Within r2SCAN+U, wurtzite MnO (space group P63mc) is found to have a volume of 13.3 Å³ per atom. In the lab, it shows a volume of 13.26 Å³/atom (diffraction). tetragonal K2CoMnO4 (space group I-4, No. 82) was studied in r2SCAN+U, where its volume equals 14.7 Å³ per atom. YIr2Si2 (space group I4/mmm) was studied in DFT (r2SCAN), where its volume equals 16.4 Å³ per atom. When YIr2Si2 (P4/nmm) is measured, the volume is 16.12 Å³/atom (293 K, diffraction). orthorhombic LaAgAu (space group Pnma, No. 62) was studied in DFT (PBEsol), where its volume equals 23.2 Å³ per atom. tetragonal CuGaBr4 (space group P-42c, No. 112) was studied in HSEsol, where its volume equals 29.0 Å³ per atom. Within hybrid DFT (HSE06), orthorhombic KCuHfSe3 (space group Cmcm, No. 63) is found to have a volume of 24.4 Å³ per atom. Within DFT (PBEsol), orthorhombic RaCrSe3 (space group Pnma, No. 62) is found to have a volume of 24.4 Å³ per atom. Within DFT (PBE), cubic UIr3 (space group Pm-3m, No. 221) is found to have a volume of 16.6 Å³ per atom. Measurements on UIr3 (Pm-3m) find a volume of 16.45 Å³/atom (diffraction). BaGa2H2 (space group P-3m1) was studied in r2SCAN+rVV10, where its volume equals 17.2 Å³ per atom. In the lab, BaGa2H2 (P-3m1) shows a volume of 17.40 Å³/atom (diffraction). Within DFT (PBE), Be2GaF7 (space group P21) is found to have a volume of 13.3 Å³ per atom. Within DFT (r2SCAN), cubic potassium hexafluoroarsenate (space group Fm-3m, No. 225) is found to have a volume of 20.9 Å³ per atom. When KAsF6 (R-3) is measured, the volume is 14.17 Å³/atom (291 K, diffraction). LiCrMoO4 (space group C2/c) was studied in r2SCAN+U, where its volume equals 11.0 Å³ per atom. monoclinic Sr2CoGaO5 (space group Cc, No. 9) was studied in DFT (r2SCAN), where its volume equals 13.4 Å³ per atom. orthorhombic manganese sesquioxide (space group Ibca, No. 73) was studied in r2SCAN+U, where its volume equals 10.6 Å³ per atom. Experimentally, Mn2O3 (Ia-3) has a volume of 10.43 Å³/atom (diffraction). YPd2Al3 (space group P6/mmm) was studied in DFT (r2SCAN), where its volume equals 17.4 Å³ per atom. tetragonal Be2(SO4)F2 (space group I-42d, No. 122) was studied in DFT (PBE), where its volume equals 12.7 Å³ per atom. Within DFT (r2SCAN), Cu3O4 (space group Pm-3n) is found to have a volume of 10.3 Å³ per atom. trigonal NiPdBi2 (space group P-3m1, No. 164) was studied in DFT (r2SCAN), where its volume equals 20.9 Å³ per atom. Within r2SCAN+rVV10, Pb4HgS5 (space group C2) is found to have a volume of 25.9 Å³ per atom. orthorhombic LuBiO3 (space group Pnma, No. 62) was studied in r2SCAN+rVV10, where its volume equals 13.5 Å³ per atom. orthorhombic CePtBe (space group Pnma, No. 62) was studied in DFT (r2SCAN), where its volume equals 18.4 Å³ per atom. Within r2SCAN+U+rVV10, orthorhombic LiMnCl4 (space group Fdd2, No. 43) is found to have a volume of 20.8 Å³ per atom. orthorhombic lithium tungstate (space group Fmm2, No. 42) was studied in hybrid DFT (HSE06), where its volume equals 10.7 Å³ per atom. In the lab, Li2WO4 (C2/c) shows a volume of 10.36 Å³/atom (diffraction). tetragonal Cs2TlNiO4 (space group I-4, No. 82) was studied in r2SCAN+U, where its volume equals 19.8 Å³ per atom. Within r2SCAN+rVV10, Cs2ZnCo2Se4 (space group P42/nnm) is found to have a volume of 26.9 Å³ per atom. Mg(N3)2 (space group Ama2) was studied in DFT (r2SCAN), where its volume equals 20.0 Å³ per atom. Within DFT (r2SCAN), tetragonal AcTh2P2 (space group I4/mmm, No. 139) is found to have a volume of 30.5 Å³ per atom. Within DFT (r2SCAN), WNiBe (space group Cmcm) is found to have a volume of 11.1 Å³ per atom. Within hybrid DFT (HSE06), hexagonal ZnBe2N2 (space group P63mc, No. 186) is found to have a volume of 8.2 Å³ per atom. orthorhombic Sc2O2(SO4) (space group C222, No. 21) was studied in PBE0, where its volume equals 14.7 Å³ per atom. Within DFT (PBE), tetragonal rubidium hexafluoroniobate (space group I41, No. 80) is found to have a volume of 35.7 Å³ per atom. Within DFT (r2SCAN), Na6Mn5S8 (space group C2) is found to have a volume of 23.1 Å³ per atom.